With harmonic phonons in HSE06 (as a correction to r²SCAN's), we obtain for BeO in F4̄3m a wavenumber of the lowest-lying q = 0 optical phonon at the HSE06 level (negative for an unstable mode) of 732 cm-1, an ω_max(Γ) (HSE06, no LO-TO splitting) of 732 cm-1, a minimum HSE06 phonon frequency at q-points that double the primitive cell (imaginary shown as negative) of 336 cm-1, a minimum phonon frequency ω_min from the HSE06 hybrid functional (negative if imaginary, otherwise 0) of 0 cm-1, a HSE06 maximum phonon frequency ω_max of 1112 cm-1 and a first moment of the normalized HSE06 phonon DOS of 637 cm-1. Measurements on BeO (bromellite, P63mc) find a highest zone-centre phonon of 1097 cm⁻¹ (Raman).

With harmonic phonons in HSE06 (as a correction to r²SCAN's), we obtain for SrO₂ in I4/mmm (element: Sr) a wavenumber of the lowest-lying q = 0 optical phonon at the HSE06 level (negative for an unstable mode) of 91 cm-1, an ω_max(Γ) (HSE06, no LO-TO splitting) of 976 cm-1, a phonon ω_min over cell-doubling q (HSE06, < 0 if imaginary) of -65 cm-1, a minimum phonon frequency ω_min from the HSE06 hybrid functional (negative if imaginary, otherwise 0) of -65 cm-1 and a HSE06 maximum phonon frequency ω_max of 976 cm-1. In experiments on it, the highest zone-centre phonon is 865 cm⁻¹ (powder, Raman).

With harmonic phonons in HSE06 (as a correction to r²SCAN's), we obtain for α-TeO₂ (element: O) a wavenumber of the lowest-lying q = 0 optical phonon at the HSE06 level (negative for an unstable mode) of 56 cm-1, an ω_max(Γ) (HSE06, no LO-TO splitting) of 814 cm-1, a phonon ω_min over cell-doubling q (HSE06, < 0 if imaginary) of 43 cm-1, a minimum phonon frequency ω_min from the HSE06 hybrid functional (negative if imaginary, otherwise 0) of 0 cm-1, a HSE06 maximum phonon frequency ω_max of 833 cm-1 and a first moment of the normalized HSE06 phonon DOS of 329 cm-1. Experimentally, it has a highest zone-centre phonon of 784 cm⁻¹ (alpha-TeO2 tetragonal, single crystal, polarized Raman).

Calculations on chalcopyrite NaPN₂ in I4̄2d with harmonic phonons in HSE06 (as a correction to r²SCAN's) yield a wavenumber of the lowest-lying q = 0 optical phonon at the HSE06 level (negative for an unstable mode) of 149 cm-1, an ω_max(Γ) (HSE06, no LO-TO splitting) of 1138 cm-1, a minimum HSE06 phonon frequency at q-points that double the primitive cell (imaginary shown as negative) of 95 cm-1, a minimum phonon frequency ω_min from the HSE06 hybrid functional (negative if imaginary, otherwise 0) of 0 cm-1, a HSE06 maximum phonon frequency ω_max of 1223 cm-1 and a first moment of the normalized HSE06 phonon DOS of 520 cm-1.

With harmonic phonons in HSE06 (as a correction to r²SCAN's), we obtain for rhombohedral NbKO₃ (element: O) a wavenumber of the lowest-lying q = 0 optical phonon at the HSE06 level (negative for an unstable mode) of 184 cm-1, an ω_max(Γ) (HSE06, no LO-TO splitting) of 617 cm-1, a phonon ω_min over cell-doubling q (HSE06, < 0 if imaginary) of 122 cm-1, a minimum phonon frequency ω_min from the HSE06 hybrid functional (negative if imaginary, otherwise 0) of 0 cm-1, a HSE06 maximum phonon frequency ω_max of 923 cm-1 and a first moment of the normalized HSE06 phonon DOS of 336 cm-1. As measured, it has a highest zone-centre phonon of 600 cm⁻¹ (A1(TO) frequency).

Calculations on ZrPbO₃ in R3m (element: Zr) with harmonic phonons in HSE06 (as a correction to r²SCAN's) yield a wavenumber of the lowest-lying q = 0 optical phonon at the HSE06 level (negative for an unstable mode) of 19 cm-1, an ω_max(Γ) (HSE06, no LO-TO splitting) of 802 cm-1, a phonon ω_min over cell-doubling q (HSE06, < 0 if imaginary) of 24 cm-1, a minimum phonon frequency ω_min from the HSE06 hybrid functional (negative if imaginary, otherwise 0) of 0 cm-1, a HSE06 maximum phonon frequency ω_max of 802 cm-1 and a first moment of the normalized HSE06 phonon DOS of 282 cm-1.